{"formula": "tetragonal Sc3Cu2In", "sg": "P4/mmm", "xc": "GGA-PBEsol", "volume [Å^3/atom]": 18.2}
{"formula": "cubic germanium telluride", "xc": "optB88-vdW", "volume [Å^3/atom]": 28.3, "experiment": "volume 26.81 Å³/atom (diffraction)"}
{"formula": "hexagonal PtCd5", "sg": "P-6m2", "xc": "LDA", "volume [Å^3/atom]": 18.1}
{"formula": "tetragonal CaSnS2", "sg": "P4/nmm", "case": "P21/m before relaxation", "xc": "LDA", "volume [Å^3/atom]": 22.8}
{"formula": "cubic NaCdIrH6", "sg": "F-43m", "xc": "r²SCAN", "volume [Å^3/atom]": 9.3}
{"formula": "rhombohedral Li2MgHgF6", "sg": "R3", "xc": "GGA-PBEsol", "volume [Å^3/atom]": 11.2}
{"formula": "cubic CsRbTe", "sg": "F-43m", "xc": "LDA", "volume [Å^3/atom]": 50.4}
{"formula": "monoclinic Ca4PtPd", "sg": "C2/m", "xc": "GGA-PBEsol", "volume [Å^3/atom]": 31.3}
{"formula": "La2InGa", "sg": "P4/mmm", "xc": "r²SCAN", "volume [Å^3/atom]": 28.9}
{"formula": "tetragonal zirconium monosulfide", "sg": "P4/nmm", "case": "(110)-plane biaxial strain: -0.8%", "xc": "rev-vdW-DF2", "volume [Å^3/atom]": 17.6, "experiment": "unstrained ZrS (P4/nmm): volume 19.88 Å³/atom (diffraction)"}
{"formula": "Ti4SiC2S", "sg": "P-6m2", "xc": "PET-OMat-S (machine-learned potential)", "volume [Å^3/atom]": 12.8}
{"formula": "tetragonal Ti2TaVGe2", "sg": "P-4m2", "xc": "GGA-PBEsol", "volume [Å^3/atom]": 15.6}
{"formula": "orthorhombic Ca2PtAu", "sg": "Amm2", "xc": "PET-OMat-S (machine-learned potential)", "volume [Å^3/atom]": 24.5}
{"formula": "ScPtPdIn", "sg": "F-43m", "xc": "LDA", "volume [Å^3/atom]": 16.6}
{"formula": "tetragonal KLiO", "sg": "I4/mmm", "xc": "r²SCAN", "volume [Å^3/atom]": 19.7}
{"formula": "AgAlSe2", "sg": "P3m1", "xc": "PET-OMat-S (machine-learned potential)", "volume [Å^3/atom]": 22.0, "experiment": "AgAlSe2 (I-42d): volume 23.83 Å³/atom (diffraction)"}
{"formula": "cubic K2SnWO6", "sg": "Fm-3m", "xc": "HSE", "volume [Å^3/atom]": 12.6}
{"formula": "monoclinic Ag2CdGeTe2Se2", "sg": "C2", "case": "(100)-plane biaxial strain: -1.5%", "xc": "PET-OMAD-S (machine-learned potential)", "volume [Å^3/atom]": 28.0}
{"formula": "rhombohedral Sr4TeSe3", "sg": "R-3m", "xc": "r²SCAN", "volume [Å^3/atom]": 32.5}
{"formula": "kesterite Cu2ZnGeS4", "sg": "I-4", "case": "+1.5% biaxial strain in the (110) plane", "xc": "GGA-PBEsol", "volume [Å^3/atom]": 18.5}
{"formula": "Heusler TiCo2Al", "sg": "Fm-3m", "xc": "SevenNet-0 (machine-learned potential)", "volume [Å^3/atom]": 12.4}
{"formula": "monoclinic Cd4SnGeO8", "sg": "C2/m", "xc": "HSE", "volume [Å^3/atom]": 13.3}
{"formula": "monoclinic tellurium dioxide", "sg": "C2", "case": "at p = 3 GPa", "xc": "r²SCAN", "volume [Å^3/atom]": 14.4, "experiment": "TeO2 (P41212) at ambient pressure: volume 14.70 Å³/atom (diffraction)"}
{"formula": "trigonal Mg4STe3", "sg": "P3m1", "xc": "r²SCAN", "volume [Å^3/atom]": 30.8}